Calculated properties

N2TaY(010) in Pnma, 6.4 Å film
functional: PBEsol
near-Fermi-level density of states (DOS, window half-width ≈ 0.2 eV): 0.508 states/eV per atom

BaCuSe3Sn, thin film exposing the (001) face, about 9 Å thick (on the ordered crystal's own axes), with Te for the outermost Se
functional: HSE06
remark: doubtful
work function: 4.98 eV

MoNb3W2 in P4/mmm
functional: N12
cell volume per atom: 16.5 Å3/atom

AgCaScSrTe4 in P2/m
functional: HSE06
mean nearest-neighbour (NN) distance of calcium for a coordination number of 6: 3.167 Å
mean nearest-neighbour (NN) distance of strontium for a coordination number of 6: 3.301 Å

WPd4Au in Pmmm, Li substituting for Pd (next to 4 Au, 7 Pd and 1 W), 1 in 24
functional: PBEsol
near-Fermi-level density of states (DOS, window half-width ≈ 0.4 eV): 0.580 states/eV per atom

AuSr4Zn3 in Pmm2, point defect V_Zn^{×} (site 3 of 3), 32-atom cell
functional: optB88-vdW
near-Fermi-level density of states (DOS, window half-width ≈ 0.4 eV): 0.809 states/eV per atom

GaZnZr4 in P4/mcc, point defect Zr_Zn^{×}, 24-atom cell
functional: r2SCAN
remark: doubtful: the average over energy may be far from the value at the Fermi level itself, and can even change the other way
near-Fermi-level density of states (DOS, window half-width ≈ 0.4 eV): 0.970 states/eV per atom

niobium diboride in P-3m1
functional: r2SCAN
near-Fermi-level density of states (DOS, window half-width ≈ 0.4 eV): 0.332 states/eV per atom

MoPtSe8VW in P2
functional: MS2
remark: doubtful: it includes the strain energy of another functional's geometry
E_f: -0.45 eV atom⁻¹

Pb6SSe4Te in Cm
functional: HSE06
calculated bandgap energy: 0.89 eV

hexagonal gallium(III) sulfide
functional: HSE06
calculated maximum bandgap in the neighbourhood of the Fermi energy: 2.935 eV
calculated gap between the highest occupied and lowest unoccupied levels: 2.935 eV
measured: Ga2S3 (monoclinic, Cc): band gap = 3.05 eV (single crystal, 300 K, thermoreflectance)

Ir2RuW3 in P4/mmm
functional: PET-OMat-S (machine-learned potential)
remark: without LO-TO splitting
top zone-centre optical mode: 206 cm⁻¹

2H-TaS2 in P63/mmc
functional: LDA
near-Fermi-level density of states (DOS, window half-width ≈ 0.4 eV): 0.628 states/eV per atom

Ga2PdRu, thin film exposing the (110) face, about 9 Å thick
functional: HISS
remark: doubtful
work function: 4.89 eV

titanite-type CaGe2O5 in C2/c
functional: r2SCAN
unit cell dimension a: 6.558 Å
unit-cell edge length b: 8.787 Å
cell parameter along the c axis: 6.887 Å
β (conventional cell): 113.2 °

AsLa2Sb in P4/mmm
functional: PBEsol
near-Fermi-level density of states (DOS, window half-width ≈ 0.4 eV): 0.201 states/eV per atom

Mg2Pt3Zr in P4/mmm
functional: r2SCAN
unit cell dimension a: 3.027 Å
cell parameter along the c axis: 10.71 Å

Pd8V in I4/mmm, point defect Zn_Pd (next to 10 Pd and 2 V), 1 in 24
functional: r2SCAN
energy of substitution: -1.08 eV

Al6CoCu2Ru(11-20) in P3m1, 4.1 Å film
functional: MACE-MPA-0 (machine-learned potential)
surface energy per unit area: 1.37 J/m^2

InPt2ScSr in I-4m2
functional: HSE12s
near-Fermi-level density of states (DOS, window half-width ≈ 0.4 eV): 0.503 states/eV per atom

HLaO(110) in F-43m, 7.9 Å film
functional: r2SCAN
electron affinity (EA): 0.91 eV

CaCu2GeSe4 in I-42m
functional: PBEsol
average electron effective mass: 0.12 m_0

BaMnIrAs2 in I-4m2, neutral Ba vacancy, 25-atom cell, from the pure elements
functional: r2SCAN
remark: not the ground state
defect formation enthalpy ΔH_f: 2.81 eV

Co2Cr2Ta3V in I4mm
functional: HSE06
calculated bandgap energy: 0.00 eV

Ca2PbS6SrZn2 in Amm2
functional: HSE06
remark: doubtful: it includes the strain energy of another functional's geometry
ΔE_mix vs. Cmcm PbCaZnS3 and Cmcm SrCaZnS3: -0.571 meV per atom

Mo2S5SeTa in Cm
functional: r2SCAN+D3(BJ)
E_f: -1.07 eV atom⁻¹

Nb3S4 in P63/m, point defect Cu_Nb, 1 in 12
functional: AM05
near-Fermi-level density of states (DOS, window half-width ≈ 0.4 eV): 0.407 states/eV per atom

CuHfPt2 in I4/mmm
functional: PET-MAD-S 1.6 (machine-learned potential)
lowest optical phonon frequency at Γ (imaginary shown as negative): 111.4 cm⁻¹

indium monoselenide in Cmcm
functional: r2SCAN+D3(BJ)
cell volume per atom: 29.7 Å3/atom

Al4CoFeIr4Ni2Zr4 in I-42m
functional: WC
cell volume per atom: 14.9 Å3/atom

FeGa4 in Im-3m, point defect Fe_Ga^{×}, 25-atom cell, Fe-rich
functional: PBEsol
defect formation enthalpy ΔH_f: 0.17 eV

AsPtY in P63/mmc, point defect As_i^{×}, 36-atom cell, from the pure elements
functional: HSE06
remark: doubtful: it includes the strain energy of another functional's geometry
defect formation enthalpy ΔH_f: 1.14 eV